Computed values

At the PET-OMAD-S (machine-learned potential) level, rhombohedral Bi5Sb3 in R3m shows an enthalpy of formation of 0.00 eV/atom.

At the PBEsol level, monoclinic Ce3ZrO8 in C2/m shows an enthalpy of formation of -3.47 eV/atom.

According to r2SCAN, monoclinic PdZnP4 in Pc (remark: doubtful: it includes the strain energy of another functional's geometry) has an enthalpy of formation of -0.26 eV/atom.

According to PET-OMat-S+D3(BJ) (machine-learned potential), rhombohedral LuAgSeTe in R3m has an enthalpy of formation of -0.97 eV/atom.

According to PBEsol, tetragonal Pb2SnTiO6 in P4/mmm has an enthalpy of formation of -1.96 eV/atom.

At the SevenNet-0 (machine-learned potential) level, trigonal Cs5RbF6 in P-3m1 shows an enthalpy of formation of -2.63 eV/atom.

According to PBE, orthorhombic Sr2ScNbO6 in Pmm2 (remark: doubtful: it includes the strain energy of another functional's geometry) has an enthalpy of formation of -3.01 eV/atom.

Experiment gives MgTi2O5 (Cmcm) a formation enthalpy of -2509 kJ/mol, or -3.251 eV/atom (298 K, NIST-JANAF thermochemical tables). At the PBE level, MgTi2O5 in Cmc21 shows an enthalpy of formation of -3.01 eV/atom.

At the PBEsol level, tetragonal Th2N2Se in I4/mmm shows an enthalpy of formation of -1.95 eV/atom.

At the PET-OMat-S (machine-learned potential) level, orthorhombic GeBi2S2Te2 in Imm2 shows an enthalpy of formation of -0.12 eV/atom.

According to PBE+U, orthorhombic Ca4Cr6MoO16 in Fmm2 has an enthalpy of formation of -2.38 eV/atom.

At the PBE level, rhombohedral Fe3In2 in R-3m (remark: doubtful: it includes the strain energy of another functional's geometry) shows an enthalpy of formation of 0.13 eV/atom.

At the PBEsol level, tetragonal Ba2ZrNbO6 in P4/mmm shows an enthalpy of formation of -3.15 eV/atom.

According to r2SCAN, ZrVSi2 in P21/m (remark: doubtful: it includes the strain energy of another functional's geometry) has an enthalpy of formation of -0.59 eV/atom.

According to r2SCAN+D3(BJ), a sheet of CdZnCl4 (remark: doubtful: it includes the strain energy of another functional's geometry) has an enthalpy of formation of -1.31 eV/atom.

According to PBE, hexagonal Ti3AgS3 in P63/mmc (remark: doubtful: it includes the strain energy of another functional's geometry) has an enthalpy of formation of -0.83 eV/atom.